{"formula": "6H-silicon carbide", "case": "started as P63mc (form 1)", "xc": "PET-OMat-S (machine-learned potential)", "remark": "doubtful: it includes the strain energy of another functional's geometry", "energy relative to the P3m1 structure [meV/atom]": -781.8}
{"formula": "rhombohedral GaAl2B2N5", "sg": "R3m, no. 160", "case": "-2.4% uniaxial strain along [0001]", "xc": "PBE", "energy relative to the unstrained cell [meV/atom]": 9.382, "uniaxial stress, positive in tension [GPa]": -13.76}
{"formula": "tetragonal hafnium oxide (HfO2)", "sg": "P42/nmc, no. 137", "case": "at 12 GPa", "xc": "GW (G₀W₀@PBE)", "calculated smallest direct gap [eV]": 6.418, "measured": "HfO2 (monoclinic, P21/c) at ambient pressure: smallest direct gap 5.61 eV (powder, 300 K, diffuse reflectance)"}
{"formula": "orthorhombic HfTiSi4", "sg": "Amm2, no. 38", "xc": "SevenNet-0 (machine-learned potential)", "energy of formation [eV/atom]": -0.6}
{"formula": "rhombohedral Cd2SeTe", "sg": "R-3m, no. 166", "xc": "r2SCAN", "density of states within about 0.2 eV of the Fermi level [states/eV per atom]": 0.220, "mean Fermi velocity [10⁵ m/s]": 4.504}
{"formula": "orthorhombic MoAl", "sg": "Cmmm, no. 65", "xc": "PBEsol", "bulk modulus [GPa]": 190}
{"formula": "Co", "sg": "Fm-3m", "xc": "PBEsol", "elastic constant C12 [GPa]": 184.6, "elastic constant C44 [GPa]": 157.6, "largest spin moment on one atom [μB]": 1.631, "Poisson's ratio (Hill average)": 0.290, "longitudinal speed of sound in a polycrystal [km/s]": 6.336, "transverse speed of sound in a polycrystal [km/s]": 3.444, "measured": "C12 160 GPa (298 K), C44 92 GPa (298 K), Poisson's ratio 0.337 (β (fcc), 298 K); Co (P63/mmc): transverse speed of sound 3000 m/s; Co (cubic close-packed (fcc), nanocrystalline, Fm-3m): ordered moment 1.8 μB (film, 21.6 nm, for Co, 300 K, SQUID magnetometry); Co (hcp, P63/mmc): longitudinal speed of sound 5.798 km/s (polycrystal)"}
{"formula": "omeiite (OsAs2)", "xc": "PBE", "calculated smallest direct gap [eV]": 0.879}
{"formula": "cubic rubidium cadmium fluoride (RbCdF3)", "sg": "Pm-3m, no. 221", "xc": "SevenNet-0 (machine-learned potential)", "remark": "without LO-TO splitting", "top optical phonon [cm-1]": 357}
{"formula": "rhombohedral ScBiAl2O6", "sg": "R3, no. 146", "xc": "mBJ", "hole mass (harmonic mean over directions) [m_e]": 1.637}
{"formula": "tetragonal TaMnC", "sg": "I-4m2, no. 119", "xc": "r2SCAN", "remark": "not the ground state", "density of states within about 0.2 eV of the Fermi level [states/eV per atom]": 0.599, "spin polarisation near the Fermi level [%]": 3.46, "largest spin moment on one atom [μB]": 2.917}
{"formula": "β-silicon nitride", "sg": "P63/m, no. 176", "case": "started as P63/m", "xc": "LDA", "elastic constant C33 [GPa]": 551.3, "elastic constant C44 [GPa]": 97.24, "measured": "C33 574 GPa (single crystal, Brillouin scattering), C44 108 GPa (β, single crystal)"}
{"formula": "trigonal Mo3NbS5Se3", "sg": "P3m1, no. 156", "xc": "GFN1-xTB (tight binding)", "remark": "doubtful: it relaxed to a cell whose proportions differ from the given one's by over 8%; without LO-TO splitting", "top optical phonon [cm-1]": 399}
{"formula": "LiAg", "sg": "Cmcm", "xc": "PBE", "density of states within about 0.2 eV of the Fermi level [states/eV per atom]": 0.277, "mean Fermi velocity [10⁵ m/s]": 9.521}
{"formula": "HAlO2", "sg": "Pmn21", "xc": "PBEsol", "mean electronic relative permittivity": 3.237}
{"formula": "MnO2", "sg": "P42nm", "case": "at 12 GPa", "xc": "r2SCAN", "volume [Å³/atom]": 9, "measured": "MnO2 (P42/mnm) at ambient pressure: volume 9.25 Å³/atom (diffraction)"}
{"formula": "orthorhombic TaNbC2", "sg": "Imm2, no. 44", "xc": "PBEsol", "calculated band gap [eV]": 0.0}
{"formula": "cubic perovskite potassium bismuthate", "xc": "rSCAN", "volume [Å³/atom]": 15}
{"formula": "orthorhombic CaZn3O4", "sg": "Amm2, no. 38", "case": "+2% biaxial strain in the (010) plane, other dimensions held", "xc": "rigid-ion Morse (force field)", "energy relative to the unstrained cell [meV/atom]": 8.714, "mean in-plane stress, positive in tension [GPa]": 4.828}
{"formula": "tetragonal TiVO4", "sg": "I-4m2, no. 119", "case": "-2% biaxial strain in the (110) plane", "xc": "PBEsol", "net moment [μB/atom]": 0.2}
{"formula": "tetragonal Ti2TaRu3", "sg": "P4/mmm, no. 123", "xc": "rVV10", "remark": "doubtful: it includes the strain energy of another functional's geometry", "energy of formation [eV/atom]": -0.6}
{"formula": "cubic Mn3S4", "sg": "Fd-3m, no. 227", "xc": "PET-OMat-S (machine-learned potential)", "remark": "not the ground state", "lowest optical phonon at the zone centre (negative if imaginary) [cm⁻¹]": 101.2}
{"formula": "ScSbSe2Te", "case": "freestanding sheet", "xc": "HSEsol", "remark": "doubtful", "electron affinity [eV]": 4.9}
{"formula": "ZrSi5N8", "sg": "R-3m", "xc": "GFN1-xTB (tight binding)", "remark": "without LO-TO splitting", "top optical phonon [cm-1]": 757}